formula	symmetry	case	functional	remark	result	experiment
Hf2 Mg3 Pd3 Ti1 Zr3	Cmm2, orthorhombic	-	HSE06	-	formation energy -0.4 eV/atom	-
K4HClBr2	P2/m	-	PBEsol	-	formation energy -1.5 eV/atom	-
HfSnPtS6	P3m1	-	rVV10	-	formation energy -0.9 eV/atom	-
Cs2 Sn1 Sr1 Te4	I4̄2m, tetragonal	-	PET-MAD-S 1.6 (machine-learned potential)	-	bulk modulus 15 GPa	-
Ca2 H2 Se1	P3̄m1, trigonal	-	r2SCAN	-	theoretical band gap 1.8 eV	-
Al1 N5 Sc2 Y2	R3̄m, rhombohedral	-	PET-OMat-S (machine-learned potential)	-	shear modulus (Hill average) 109.5 GPa; Young's modulus (Hill average) 272.2 GPa; elastic constant C11 327.7 GPa; elastic constant C12 115.6 GPa; elastic constant C13 81.08 GPa; elastic constant C33 379.3 GPa	-
Te4AsP3Se2	Cm	-	PET-OMat-S+D3(BJ) (machine-learned potential)	-	volume 24 Å³/atom	-
Ge1 O8 Si1 Zr2	I4̄m2, tetragonal	-	ωB97X	-	theoretical band gap 11.8 eV	-
Mn1 Ni4 Sc1	F4̄3m, cubic	-	AM05	-	magnetic moment 0.9 μB/atom	-
As1 Ba1 Bi1	P2₁/m, monoclinic	cell parameters taken from BaSbAs	HISS	doubtful	density of states within about 0.2 eV of the Fermi level 0.268 states/eV per atom	-
Mo5 Nb2 Ta1	I4/mmm, tetragonal	biaxially strained by -1.5% in the (001) plane	LDA	-	density of states within about 0.2 eV of the Fermi level 0.528 states/eV per atom; energy relative to the unstrained cell 10.94 meV/atom; mean in-plane stress, positive in tension -7.675 GPa	-
Ag1 Ba1 Pd1 Sr1	Amm2, orthorhombic	-	SevenNet-l3i5 (machine-learned potential)	-	lowest optical phonon at the zone centre (negative if imaginary) 53.73 cm⁻¹	-
Al1 Ga1 N4 Sc2	C2/m, monoclinic	biaxially strained by +1.2% in the (001) plane	mBEEF	-	theoretical band gap 1.7 eV	-
Ca1 F6 Fe1 In1	P312, trigonal	-	PBEsol	-	formation energy -2.6 eV/atom	-
Al2 Ge2 O7	C2/m, monoclinic	-	PBEsol	-	formation energy -2.2 eV/atom	-
silver(I) cyanide	P6mm, hexagonal	-	sX-LDA	-	elastic constant C44 -2.69 GPa	-
Al1 Co1 Ni1 Ti1	F4̄3m, cubic	under 8 GPa	LDA (VWN)	-	density of states within about 0.2 eV of the Fermi level 0.885 states/eV per atom; mean Fermi velocity 2.708 10⁵ m/s	-
PtSb2	Pnnm	-	PBEsol	-	theoretical band gap 0.0 eV	PtSb2 (Pa-3): band gap = 0.11 eV (single crystal, thermal gap, resistivity)
Rh3 W1	Pm3̄m, cubic	-	AM05	-	elastic constant C44 219.6 GPa; Poisson's ratio (Hill average) 0.268; longitudinal speed of sound in a polycrystal 6.244 km/s; transverse speed of sound in a polycrystal 3.514 km/s; elastic Debye temperature 484.1 K	-
CaLaZr2O6	R32	on the lattice of CaLaTi2O6	r2SCAN	-	density of states within about 0.2 eV of the Fermi level 0.366 states/eV per atom	-
Al2 Mg3 O6	R3m, rhombohedral	-	MACE-MPA-0+D3(BJ) (machine-learned potential)	-	elastic constant C44 45.17 GPa; Poisson's ratio (Hill average) 0.372; longitudinal speed of sound in a polycrystal 8.342 km/s; transverse speed of sound in a polycrystal 3.766 km/s; elastic Debye temperature 573.4 K	-
Au3 H3 La3 P2 Sb1	R3, rhombohedral	-	PET-OMAD-S (machine-learned potential)	-	formation energy -0.8 eV/atom	-
magnesium selenide	R3m, rhombohedral	-	PET-OMAD-S (machine-learned potential)	-	volume 26 Å³/atom	-
Ruddlesden-Popper dibarium stannate	-	uniaxial strain ε = +2% along [110]	r2SCAN	-	lattice constant a 4.193 Å; lattice constant c 13.24 Å; density 6.529 g/cm³; mean distance to the nearest neighbour 2.233 Å; shortest distance from Sn to its first shell of neighbours 2.058 Å; longest distance from Sn to its first shell of neighbours 2.096 Å	Ba2SnO4 (I4/mmm): density = 6.4 g/cm³ (nanostructure, experimental, nanocrystalline powder, hydrostatic in toluene); unstrained Ba2SnO4 (I4/mmm): a = 4.146, c = 13.29 Å (powder X-ray diffraction)